Simulation summary

With HSEsol+SOC, we obtain for ScIrCu in No. 63 an average DOS within approximately ±0.2 eV of the Fermi level of 0.427 states/eV per atom.

Calculations on CsNa2SbO4 in No. 121 with r2SCAN (remark: without LO-TO splitting) yield a highest phonon wavenumber at q = 0 (without LO–TO splitting) of 717 cm-1.

With B3PW91, we obtain for Al3PSb2 in No. 119 (-4.5% equibiaxial strain in (001), other strain components zero) a calculated energy band gap of 1.70 eV.

Calculations on Mg2Cd3S3Te2 in No. 160 (ε_[11-20] = +0.8%, uniaxial) with HSE06 (remark: without LO-TO splitting) yield a highest phonon wavenumber at q = 0 (without LO–TO splitting) of 368 cm-1.

When FeGe (cubic B20, P213) is measured, the saturation moment per atom is 0.5 μB. With PBEsol+SOC, we obtain for hexagonal iron monogermanide in No. 191 a magnetic moment of 0.69 μB/atom.

With r²SCAN+rVV10, we obtain for Ru2Rh4In5Ga in No. 107 (ε = +3% along [110], all other strain components zero) an average DOS within approximately ±0.4 eV of the Fermi level of 0.395 states/eV per atom, an E_strained − E_unstrained of 11.03 meV per atom and a σ_uniaxial (tensile > 0) of 7.213 GPa.

Calculations on Ba2TaSnO6 in No. 123 with MACE-MPA-0 (machine-learned potential) yield a polycrystalline shear modulus in the Voigt-Reuss-Hill approximation of 71.52 GPa, an isotropic Young's modulus in the Voigt–Reuss–Hill (VRH) scheme of 173.1 GPa, a C11 of 222.8 GPa, a C12 of 56.96 GPa, a C13 of 46.63 GPa and a C33 of 161.2 GPa.

With SOGGA, we obtain for LaZn3 in No. 59 an enthalpy of formation of -0.27 eV atom⁻¹.

With mBEEF, we obtain for Nb5Mo3 in No. 123 (at p = 3 GPa) an average DOS within approximately ±0.2 eV of the Fermi level of 0.690 states/eV per atom.

Experimentally, unstrained AlN (2H, P63mc) has a band gap of 6.2 eV (direct). With LC-ωPBE, we obtain for AlN in Fm-3m (+1% biaxial strain in the (001) plane, other dimensions held) a calculated energy band gap of 11.35 eV.

With HSE06, we obtain for Fe3Cu in No. 194 a mean atomic volume of 12.8 Å³/atom.

Calculations on InGa3P4 in Amm2 with r²SCAN+D3(BJ)-ATM yield a calculated energy band gap of 1.27 eV.